DFT results

crystal & symmetry & case & functional & result & experiment \\
\hline
CsLiZnAl$_{2}$Te$_{5}$ & P222$_{1}$, no. 17 & - & HSE06+D3 & calculated smallest direct gap 2.20 eV; bandgap calculated with spin–orbit coupling (SOC) 2.05 eV; crystallographic density D$_{x}$ 4.89 g/cm^3; decomposition energy (negative if stable) 37 meV per atom & - \\
LiGdCl4 & I41/a & - & HSE06 hybrid DFT & calculated smallest direct gap 5.81 eV & - \\
BaSe$_{3}$S$_{4}$ & P$\bar{1}$, no. 2 & - & HSE06 hybrid DFT & calculated smallest direct gap 2.20 eV & - \\
Cs$_{2}$WO(O$_{2}$)F$_{4}$ & P1, no. 1 & - & HSE06 hybrid DFT & calculated smallest direct gap 5.02 eV; bandgap calculated with spin–orbit coupling (SOC) 4.88 eV & - \\
SnSe$_{2}$ & Fd$\bar{3}$m, no. 227 & - & HSE06 hybrid DFT & calculated smallest direct gap 1.17 eV & SnSe2 (CdI2 type, P-3m1): smallest direct gap 1.62 eV (single crystal, 300 K, forbidden direct transitions, optical absorption edge) \\
Be$_{2}$Si$_{2}$SbAs$_{3}$ & Pmma, no. 51 & - & HSE06 hybrid DFT & calculated smallest direct gap 0.19 eV; bandgap calculated with spin–orbit coupling (SOC) 0.15 eV & - \\
WO$_{3}$ & P6$_{3}$cm, no. 185 & - & r2SCAN+U & calculated smallest direct gap 2.47 eV & WO3 (P21/c): smallest direct gap 3.5 eV (direct optical gap, photoelectrochemical) \\
Cs$_{8}$Pb$_{7}$SnO$_{12}$ & Pm, no. 6 & - & HSE06 hybrid DFT & calculated smallest direct gap 3.17 eV; bandgap calculated with spin–orbit coupling (SOC) 3.07 eV; crystallographic density D$_{x}$ 5.68 g/cm^3; decomposition energy (negative if stable) 13 meV per atom & - \\
BeAl$_{2}$SiN$_{4}$ & I$\bar{4}$2m, no. 121 & - & HSE06 hybrid DFT & calculated smallest direct gap 4.69 eV & - \\
Ta5Fe8Al3Sb2 & R3m & no spin & r2SCAN meta-GGA & calculated smallest direct gap 0.55 eV & - \\
V2O5 & P63/m & - & HSE06 hybrid DFT & calculated smallest direct gap 3.87 eV & V2O5 (Pmmn): smallest direct gap 2.3 eV (powder, diffuse reflectance) \\
λ-LaBO$_{3}$ & - & - & HSE06 hybrid DFT & calculated smallest direct gap 6.72 eV & - \\